We ran r²SCAN on CuIn5O8 in F-43m, #216 ([001] axis strained uniaxially by +1%) and found that its computed band gap is 0.00 eV.
When RuCoSi4 in R-3m is calculated with vdW-DF-cx, the DOS near EF (about ±0.4 eV) is 0.398 states/eV per atom.
We ran HSE on HfOS in P213, #198 and found that its computed minimum direct band gap is 4.729 eV.
We ran GGA-PBEsol on Cu2ScAlO4 in P2/m, #10 and found that its elastic-constant Debye temperature TD is 525.8 K.
When alpha-Mg3Bi2 in P-3m1, #164 is calculated with SevenNet-0 (machine-learned potential), the atomic volume is 29.1 Å3/atom.
When GeSi2O6 in C2 (+2.4% uniaxial strain along [001]) is calculated with GGA-PBE (remark: doubtful), the harmonic average of the effective mass of holes over crystal directions is 3.631 mₑ.
We ran r²SCAN on Pb2BiNbO6 in I4/m, #87 and found that its atomic volume is 15.0 Å3/atom.
We ran GFN1-xTB (tight binding) on SiGe in I-4m2 (remark: without LO-TO splitting) and found that its highest Γ-point phonon frequency is 433 1/cm. Measurements on Si0.5Ge0.5 (diamond-type random alloy, Fd-3m) find a highest zone-centre phonon of 490 cm⁻¹ (film, 300 K, Raman scattering).
When W5Ge3 in P63/mcm (+1.5% biaxial strain in the (0001) plane) is calculated with PET-MAD-S 1.6 (machine-learned potential), the strain energy Es is 9.583 meV per atom and the mean in-plane stress σ∥ (positive = tensile) is 6.522 GPa.
We ran PET-MAD-S 1.6 (machine-learned potential) on Zr4Nb3N7 in C2/m, #12 and found that its modulus of rigidity (Hill average) is 112.7 GPa, its Hill Young's modulus EH is 290.4 GPa, its Hill-averaged Poisson ratio is 0.288, its isotropic aggregate VP is 7.079 km/s, its transverse wave speed cT in a polycrystalline solid is 3.863 km/s and its elastic-constant Debye temperature TD is 565.9 K.
We ran r²SCAN on NbVO5 in Pmn21 (-3% uniaxial strain along [010]) and found that its σ_uniaxial (tensile > 0) is -5.130 GPa.
When a two-dimensional crystal of PtSe2 is calculated with r²SCAN, the computed minimum direct band gap is 1.812 eV.
We ran GGA-PBE on GaAl2N3 in P3m1, #156 ((0001) in-plane biaxial strain of +1%) and found that its computed band gap is 2.74 eV. Measurements on GaAl2N3 (alloy, P63mc) find a band gap of 4.87 eV (film, optical transmittance and reflectance).
When Ga6Sb5Bi in P-4m2, #115 is calculated with PET-OMAD-S (machine-learned potential) (remark: without LO-TO splitting), the highest Γ-point phonon frequency is 217 1/cm.
We ran rigid-ion Morse (force field) on ZnGe3O7 in C2, #5 and found that its atomic volume is 11.3 Å3/atom.
When W5MoN6 in Pmm2, #25 (shear strain of +1.5% between the [010] and [001] directions) is calculated with GGA-PBE, the mean nearest-neighbour distance is 2.165 angstrom, the smallest first-neighbour distance of molybdenum is 2.224 angstrom and the longest Mo bond length in the first coordination shell is 2.395 angstrom.
When a two-dimensional crystal of MoCl3 (+3.6% in-plane biaxial strain) is calculated with HSE06@PBE, the computed band gap is 0.64 eV.
When B4N3P in Cm, #8 ((001) in-plane biaxial strain of -0.75%) is calculated with GGA-PBEsol, the lowest q = 0 optical phonon frequency ν_opt (minus sign if imaginary) is 288.6 1/cm, the orientationally averaged electronic relative permittivity εr,∞ is 6.840 and the long-wavelength index of refraction (isotropic average) is 2.615.
We ran GGA-PBE on PbO in Fm-3m, #225 and found that its atomic volume is 18.3 Å3/atom. In the lab, PbO (P4/nmm) shows a volume of 19.84 Å³/atom (diffraction).
When HgClI in P-4m2, #115 is calculated with SevenNet-l3i5+D3(BJ) (machine-learned potential) (remark: doubtful: it relaxed to a cell whose proportions differ from the given one's by over 8%), the atomic volume is 35.6 Å3/atom.
We ran PBEsol+U on Pb3ZrTi2O9 in Cmmm and found that its atomic volume is 13.0 Å3/atom.
We ran TPSS on Ba2OsAlO6 in Fm-3m, #225 (remark: not the ground state) and found that its total magnetic moment per atom is 0.30 μB/atom.
When AuVO2 in R-3m, #166 ([0001] axis strained uniaxially by +2.25%) is calculated with PBE+D3(BJ) (remark: doubtful), the c-axis length is 23.85 angstrom.
We ran PBE+D3(BJ) on HfPd2Te4Se2 in P3m1 and found that its unit-cell parameter a is 3.894 angstrom, its c-axis length is 16.37 angstrom, its volumetric mass density is 8.185 g/cc, its mean nearest-neighbour distance is 2.689 angstrom, its smallest first-neighbour distance of hafnium is 2.869 angstrom and its longest Hf bond length in the first coordination shell is 2.876 angstrom.
We ran LDA on Ge2SbScTe5 in P3m1 (+2.4% biaxial strain in the (0001) plane) and found that its atomic volume is 28.6 Å3/atom.
When a sheet of SnSe2 is calculated with PET-OMAD-S (machine-learned potential), the lowest q = 0 optical phonon frequency ν_opt (minus sign if imaginary) is 109.4 1/cm.
We ran GGA-PBEsol on Ba2FeNbO6 in P4/mmm, #123 ((110) in-plane biaxial strain of +0.8%) and found that its strain perpendicular to the (110) plane is -0.454 %.
When GeSiO4 in P2, #3 is calculated with r²SCAN, the computed band gap is 5.11 eV.
When beta-quartz SiO2 ((0001) in-plane biaxial strain of +1.2%) is calculated with non-SCC DFTB (tight binding), the atomic volume is 13.1 Å3/atom. In experiments on unstrained SiO2 (P6222), the volume is 13.23 Å³/atom (diffraction).
We ran GGA-PBE on rock-salt ZrN in Fm-3m, #225 and found that its DOS near EF (about ±0.2 eV) is 0.323 states/eV per atom and its average vF is 10.42 10⁵ m/s.
We ran HSE06@PBE on SnSi5C6 in P3m1, #156 ((10-10) in-plane biaxial strain of +1.5%) and found that its computed band gap is 1.59 eV.
When HfGeO4 in P-421m is calculated with GGA-PBE, the conduction-band effective mass is 0.40 mₑ.